DFT results

formula  symmetry  system  measured  functional  remark  result
C5Si7  Cm  -  -  PBEsol  -  density 2.859 g/cm³; mean distance to the nearest neighbour 1.776 Å; lattice constant a 16.86 Å; lattice constant b 2.939 Å; lattice constant c 6.478 Å; β of the conventional cell 111.7 °
BaHfO2S  P4/mmm, No. 123  -  -  PBEsol  -  density 7.061 g/cm³; mean distance to the nearest neighbour 2.364 Å; lattice constant a 4.216 Å; lattice constant c 5.025 Å; mean distance from the Hf site to its 4 nearest neighbours 2.108 Å
ordered NiS0.5Se0.5  P4mm, No. 99  -  -  rev-vdW-DF2  -  density 5.572 g/cm³; mean distance to the nearest neighbour 2.241 Å; lattice constant a 3.743 Å; lattice constant c 4.859 Å; mean distance from the Ni site to its 8 nearest neighbours 2.461 Å
B2 AuMg  Pm-3m, No. 221  -  a = 3.266 Å (CsCl type (B2))  PBE  -  density 10.20 g/cm³; mean distance to the nearest neighbour 2.860 Å; lattice constant a 3.303 Å; mean distance from the Mg site to its 8 nearest neighbours 2.860 Å
La2NiHfO6  P4/mmm  -  -  PBEsol  -  density 8.084 g/cm³; mean distance to the nearest neighbour 2.095 Å; lattice constant a 3.982 Å; lattice constant c 7.913 Å; mean distance from the Ni site to its 6 nearest neighbours 1.969 Å
ordered Ta0.5Nb0.5HfC2  Pmmm, No. 47  -  -  PBEsol  -  density 11.46 g/cm³; mean distance to the nearest neighbour 2.212 Å; lattice constant a 3.234 Å; lattice constant b 4.974 Å; lattice constant c 6.113 Å; mean distance from the C site to its 12 nearest neighbours 2.704 Å
Pb2HfSnO6  Pmm2, No. 25  -  -  PBEsol  -  density 9.642 g/cm³; mean distance to the nearest neighbour 2.104 Å; lattice constant a 4.109 Å; lattice constant b 5.773 Å; lattice constant c 5.864 Å
ordered Zr0.75Hf0.25O2  Amm2, No. 38  -  -  r2SCAN  -  density 7.160 g/cm³; mean distance to the nearest neighbour 2.068 Å; lattice constant a 3.594 Å; lattice constant b 7.183 Å; lattice constant c 10.43 Å; mean distance from the Hf site to its 4 nearest neighbours 2.057 Å
Ga2Al3P5  R3m  -  -  LDA  -  density 3.123 g/cm³; mean distance to the nearest neighbour 2.346 Å; lattice constant a 3.836 Å; lattice constant c 46.98 Å; mean distance from the P site to its 4 nearest neighbours 2.349 Å
WO3  Cmcm, No. 63  -  WO3 (P21/c): density 7.16 g/cm³ (crystalline, approximate)  PBE+D3(BJ)  -  density 5.907 g/cm³; mean distance to the nearest neighbour 1.802 Å; lattice constant a 3.775 Å; lattice constant b 9.694 Å; lattice constant c 7.124 Å; mean distance from the W site to its 4 nearest neighbours 1.849 Å
ordered In0.2Ga0.8Bi  R3m, No. 160  -  -  PBE  -  density 6.849 g/cm³; mean distance to the nearest neighbour 2.809 Å; lattice constant a 4.617 Å; lattice constant c 56.67 Å; mean distance from the Bi site to its 4 nearest neighbours 2.831 Å
ordered Sc0.25Al0.75N  P-43m, No. 215  -  -  PBEsol  -  density 3.323 g/cm³; mean distance to the nearest neighbour 1.933 Å; lattice constant a 4.497 Å; mean distance from the Sc site to its 4 nearest neighbours 2.044 Å
Cd2InP  Cmcm, No. 63  -  -  PBE  -  density 5.885 g/cm³; mean distance to the nearest neighbour 2.770 Å; lattice constant a 4.494 Å; lattice constant b 22.53 Å; lattice constant c 4.131 Å; mean distance from the P site to its 6 nearest neighbours 2.757 Å
AlBNAs  P-6m2, No. 187  -  -  PBE+D3(BJ)  -  density 3.229 g/cm³; mean distance to the nearest neighbour 1.879 Å; lattice constant a 3.254 Å; lattice constant c 7.106 Å; mean distance from the As site to its 3 nearest neighbours 1.879 Å
NaCl-type SrS  -  -  density 3.7 g/cm³ (NaCl type), a = 6.02 Å  PBE  -  density 3.567 g/cm³; mean distance to the nearest neighbour 3.032 Å; lattice constant a 6.063 Å; mean distance from the S site to its 6 nearest neighbours 3.032 Å
Ni3Cd3Se4  Pm, No. 6  -  -  PBEsol  -  density 7.115 g/cm³; mean distance to the nearest neighbour 2.453 Å; lattice constant a 6.204 Å; lattice constant b 3.837 Å; lattice constant c 8.235 Å; β of the conventional cell 99.16 °
Co3O4  Fd-3m, No. 227  under biaxial strain of +4.5% in the (001) plane  unstrained Co3O4 (spinel, Fd-3m): density 6.17 g/cm³ (X-ray density)  PBE  doubtful  density 6.132 g/cm³; mean distance to the nearest neighbour 1.901 Å; shortest distance from O to its first shell of neighbours 1.894 Å; longest distance from O to its first shell of neighbours 1.964 Å; strain normal to the (001) plane -7.855 %
HfTa5Ti4Si6  Amm2, No. 38  -  -  PBE  -  density 9.489 g/cm³; mean distance to the nearest neighbour 2.600 Å; lattice constant a 5.112 Å; lattice constant b 13.39 Å; lattice constant c 7.377 Å; mean distance from the Ta site to its 15 nearest neighbours 3.016 Å
B19 TiPt  -  -  a = 4.592, b = 2.761, c = 4.838 Å (powder, on the paper's own axes)  PBE  -  density 12.88 g/cm³; mean distance to the nearest neighbour 2.755 Å; lattice constant a 4.629 Å; lattice constant b 2.773 Å; lattice constant c 4.879 Å; shortest distance from Pt to another atom 2.755 Å
Hf3SnO8  C2/c, No. 15  -  -  LDA  -  density 10.16 g/cm³; mean distance to the nearest neighbour 2.018 Å; lattice constant a 10.07 Å; lattice constant b 9.985 Å; lattice constant c 7.143 Å; β of the conventional cell 134.6 °
SrAl2HfO6  Imm2, No. 44  -  -  PBE  -  density 6.519 g/cm³; mean distance to the nearest neighbour 1.971 Å; lattice constant a 5.377 Å; lattice constant b 7.509 Å; lattice constant c 5.250 Å; mean distance from the Sr site to its 12 nearest neighbours 2.697 Å
RuNiSi4  P4/mmm, No. 123  -  -  PBEsol  -  density 5.425 g/cm³; mean distance to the nearest neighbour 2.354 Å; lattice constant a 3.844 Å; lattice constant c 5.636 Å; mean distance from the Ru site to its 8 nearest neighbours 2.429 Å
Ge2InTaO6  P4/mmm, No. 123  -  -  PBE  -  density 6.584 g/cm³; mean distance to the nearest neighbour 2.133 Å; lattice constant a 4.058 Å; lattice constant c 8.224 Å; mean distance from the Ge site to its 12 nearest neighbours 2.902 Å
Co2Te3  R-3, No. 148  -  -  PBE  -  density 7.984 g/cm³; mean distance to the nearest neighbour 2.568 Å; lattice constant a 6.682 Å; lattice constant c 16.16 Å; mean distance from the Co site to its 6 nearest neighbours 2.588 Å
AlAsNP  P3m1, No. 156  -  -  rev-vdW-DF2  -  density 3.361 g/cm³; mean distance to the nearest neighbour 2.103 Å; lattice constant a 3.247 Å; lattice constant c 7.948 Å; mean distance from the As site to its 3 nearest neighbours 2.330 Å
CaSc2ZrO6  I-42m, No. 121  -  -  PBEsol  -  density 4.378 g/cm³; mean distance to the nearest neighbour 2.111 Å; lattice constant a 5.470 Å; lattice constant c 8.042 Å; mean distance from the Ca site to its 20 nearest neighbours 3.057 Å
Zr3Sn3N8  R-3m, No. 166  -  -  PBEsol  -  density 6.574 g/cm³; mean distance to the nearest neighbour 2.111 Å; lattice constant a 6.404 Å; lattice constant c 15.82 Å; mean distance from the Zr site to its first shell of neighbours 2.139 Å
WSTe  R3m  -  -  PBE+D3(BJ)  -  density 9.345 g/cm³; mean distance to the nearest neighbour 2.523 Å; lattice constant a 3.324 Å; lattice constant c 19.13 Å; mean distance from the W site to its 3 nearest neighbours 2.424 Å
AlCu  R-3m, No. 166  -  AlCu (body-centered orthorhombic): density 5.13 g/cm³  PBE  -  density 5.366 g/cm³; mean distance to the nearest neighbour 2.569 Å; lattice constant a 2.787 Å; lattice constant c 24.99 Å; mean distance from the Al site to its 12 nearest neighbours 2.741 Å
ordered Sc0.5In0.5N  Imma, No. 74  -  -  PBEsol  -  density 6.563 g/cm³; mean distance to the nearest neighbour 2.253 Å; lattice constant a 6.487 Å; lattice constant b 9.102 Å; lattice constant c 6.438 Å
WMoO6  P4mm  -0.8% uniaxial strain along [100]  -  PBE  -  density 5.386 g/cm³; mean distance to the nearest neighbour 1.813 Å; shortest distance from O to its first shell of neighbours 1.708 Å; longest distance from O to its first shell of neighbours 1.905 Å; mean transverse strain 0.358 %
TaWCN  R3m, No. 160  -  -  PBEsol  -  density 15.20 g/cm³; mean distance to the nearest neighbour 2.136 Å; lattice constant a 3.118 Å; lattice constant c 15.22 Å; mean distance from the W site to its 6 nearest neighbours 2.220 Å